First-principles data

| Compound | Space group | System | measured | Method | Remark | Result |
|---|---|---|---|---|---|---|
| GaAlSc4N6 | Cm | - | - | revPBE | - | electron effective mass 0.57 m_e |
| Ru3LaGeSi | P-6c2 | - | - | PBE | doubtful: it includes the strain energy of another functional's geometry | formation energy -0.51 eV/atom |
| Pt3Pa (0001) surface | P63/mmc | slab thickness = 5.0 Å | - | LDA | doubtful: it includes the strain energy of another functional's geometry | surface energy 1.69 J/m2 |
| Ge2CO2 | I-4m2 | sheet, 4 layers | - | HSE06 | - | calculated band gap 2.84 eV |
| α-cristobalite SiO2 (001) surface | P41212 | slab thickness = 12.4 Å | bulk SiO2 (P42/mnm): optical gap 8.75 eV (single crystal, 290 K, optical absorption threshold) | HSE06@PBE | - | calculated smallest direct gap 5.594 eV |
| Pb3STe2 (100) surface | I4/mmm | slab thickness = 4.5 Å | - | r2SCAN | - | electron affinity 3.53 eV |
| wurtzite BP | P63mc | neutral Cu interstitial, 36-atom cell | undoped BP (F-43m): band gap 2.0 eV (300 K) | HSEsol | - | calculated widest gap near the Fermi level 1.172 eV; calculated gap between filled and empty levels 0.000 eV |
| B2 MnNi (110) surface | Pm-3m | slab thickness = 10.1 Å | - | PBE | - | density of states within about 0.2 eV of the Fermi level 0.634 states/eV per atom; spin polarisation near the Fermi level -25.08 %; largest spin moment on one atom 3.577 μB |
| ordered MoS0.5Se1.5 | P3m1 | neutral vacant Mo site (Va_Mo) (next to 3 S and 3 Se), cell size N_atoms = 24 | - | rev-vdW-DF2 | doubtful | net spin moment of the cell 0.352 μB; largest spin moment on one atom 0.064 μB |
| MnMgS2 (010) surface | Cm | slab thickness = 5.5 Å | - | HSE06 | not the ground state | largest spin moment on one atom 4.504 μB |
| Zn5S3SeTe | Imm2 | - | - | PBEsol | - | calculated smallest direct gap 1.120 eV |
| rutile CrO2 | - | - | a = 4.41, c = 2.91 Å (tetragonal), density 4.9 g/cm³ | PBE | - | lattice constant a 4.448 Å; lattice constant c 2.925 Å; density 4.822 g/cm³; mean distance to the nearest neighbour 1.909 Å; shortest distance between two atoms 1.909 Å |
| alpha-quartz GeO2 | P3221 | - | band gap 6.6 eV (hexagonal, quartz type) | HSE06 | - | calculated widest gap near the Fermi level 5.342 eV; calculated gap between filled and empty levels 5.342 eV |
| rock-salt HfN | Fm-3m | (001) surface, 13.6 Å film | HfN (Fm-3m): work function 3.7 eV | PBE | - | work function 2.33 eV |
| PbSi4C5 | I-4 | neutral vacant Si site (Va_Si), cell size N_atoms = 30 | - | PBEsol | - | net spin moment of the cell 2 μB; largest spin moment on one atom 0.324 μB |
| wurtzite AlAs | P63mc | - | AlAs (F-43m): band gap 2.16 eV (298 K) | HSEsol | - | calculated widest gap near the Fermi level 2.508 eV; calculated gap between filled and empty levels 2.508 eV |